{"compound": "F4 Ge2 Mo1 Se2", "space_group": "P6̄m2", "method": "hybrid DFT (HSE06)", "computed band gap [eV]": 1.44}
{"compound": "Cu4 O5 U1", "space_group": "I4/m", "method": "r2SCAN+U", "density [g/cm³]": 8.72, "energy above competing phases [meV/atom]": 237, "states at Fermi level [per eV per atom]": 0.12}
{"compound": "Pd2PtTl3", "space_group": "Cmmm", "method": "r2SCAN, from the Fermi surface", "mean plasma frequency [eV]": 5.14}
{"compound": "As1 Au1 Mg1", "space_group": "P4/nmm", "method": "DFT (r2SCAN)", "volume [Å³ per atom]": 19.2}
{"compound": "Cl6 Cu2 Zr1", "space_group": "P3̄", "method": "r2SCAN+D4", "formation energy [eV per atom]": -1.46}
{"compound": "YScCo4Si2B2", "space_group": "P4/mmm", "method": "DFT (r2SCAN)", "magnetic moment [μB per atom]": 0.00}
{"compound": "Sr1 Te3", "space_group": "P4̄2₁m", "method": "r2SCAN+rVV10", "density [g/cm³]": 5.97, "energy above competing phases [meV/atom]": 72, "cohesive energy [eV/atom]": 3.31}
{"compound": "cubic Ca₂Si", "method": "a calculation of effective masses (r2SCAN on HSE06's structure, without spin-orbit coupling)", "hole mass in the lightest direction [mₑ]": 2.21, "hole mass in the heaviest direction [mₑ]": 2.21, "holes' distance to the next band at their edge [eV]": 0.89, "electrons' least distance to the next band, among the states near their edge [eV]": 1.33, "holes' least distance to the next band, among the states near their edge [eV]": 0.00, "distance from the electrons' edge to the other spin's [eV]": 0.00}
{"compound": "α-GeSe", "space_group": "Pnma", "method": "r2SCAN, averaged at 300 K", "mean hole mass [mₑ]": 0.41}
{"compound": "K1 O6 Sr1 Ta2", "space_group": "P4/mmm", "method": "time-dependent LDA", "main peak of electron energy loss by TDDFT [eV]": 29.3}
{"compound": "Ba1 P1 Rh1", "space_group": "P2₁3", "method": "DFT (r2SCAN)", "computed band gap [eV]": 0.00}
{"compound": "Cl1 Hg1 I1", "space_group": "Pmm2", "method": "HSE06+D3", "computed least direct gap [eV]": 1.90, "density [g/cm³]": 6.05, "energy above competing phases [meV/atom]": 38}
{"compound": "Ag2 Ge1 Li1", "space_group": "Fm3̄m", "method": "DFT (r2SCAN)", "volume [Å³ per atom]": 16.1, "measured": "volume 15.82 Å³/atom (diffraction)"}
{"compound": "Nb1 O1 Sb3 Sr3", "space_group": "Pnma", "method": "DFT (r2SCAN)", "computed least direct gap [eV]": 1.09}
{"compound": "InTh2N2", "space_group": "I4/mmm", "method": "DFT-PBE", "volume [Å³ per atom]": 23.2}
{"compound": "Hf1 Tc4 Zr1", "space_group": "F4̄3m", "method": "DFT-PBEsol", "logarithmic mean energy of the phonons that couple [meV]": 13.9, "London penetration depth without defects [nm]": 57, "coherence length without defects [nm]": 11, "spread of the superconducting gap over the Fermi surface [%]": 30, "product of λ and the phonons' mean square energy [meV²]": 386}
{"compound": "rock-salt ScSb", "method": "DFT (r2SCAN)", "width of the hyperbolic range of photon energy [eV]": 0.00, "chroma C*": 1, "lightness L*": 72, "redness a*": 1, "yellowness b*": -1, "least plasma energy over polarisations [eV]": 2.64}
{"compound": "Br1 Cl1 Zr1", "space_group": "Pm", "method": "r2SCAN+rVV10", "lattice thermal conductivity in its worst direction at 300 K by the Boltzmann equation in r2SCAN [W/(m K)]": 1.16, "share of the lattice thermal conductivity that is tunnelling between modes at 300 K by the Boltzmann equation in r2SCAN [%]": 0.0, "mean width of the phonons, as a share of their frequency, in r2SCAN with dispersion forces at 300 K [%]": 0.5, "ratio of the lattice thermal conductivity in r2SCAN with dispersion forces at 300 K in the best direction to that in the worst": 19.6, "free path beyond which half of the heat is carried at 300 K by the Boltzmann equation in r2SCAN [nm]": 62.8, "mean lattice thermal conductivity with one isotope of each element at 300 K by the Boltzmann equation in r2SCAN [W/(m K)]": 14.17}
{"compound": "Y3InN", "space_group": "Pm-3m", "method": "DFT-PBEsol", "resistivity at 300 K of a square wire 8 nm wide [μΩ cm]": 48.0}
{"compound": "B1 Ca1 Li1 O3", "space_group": "P6₃/m", "method": "DFT (r2SCAN)", "volume [Å³ per atom]": 11.4, "measured": "B1 Ca1 Li1 O3 (Pbca): volume 10.30 Å³/atom (diffraction)"}
{"compound": "Ac1 Sb1 Te1", "space_group": "P4/nmm", "method": "rev-vdW-DF2", "formation energy [eV per atom]": -1.29}
{"compound": "Ba1 P1 Pt1", "space_group": "P6̄m2", "method": "DFT-PBEsol", "phonon-limited resistivity at 300 K [μΩ cm]": 47.0}
{"compound": "Na2TiO3", "space_group": "P-1", "method": "hybrid DFT (HSE06)", "magnetic moment [μB per atom]": 0.00}
{"compound": "Ir1 Sn1 Th1", "space_group": "P6̄2m", "method": "DFT-PBEsol", "resistivity at 300 K of a square wire 8 nm wide [μΩ cm]": 48.5}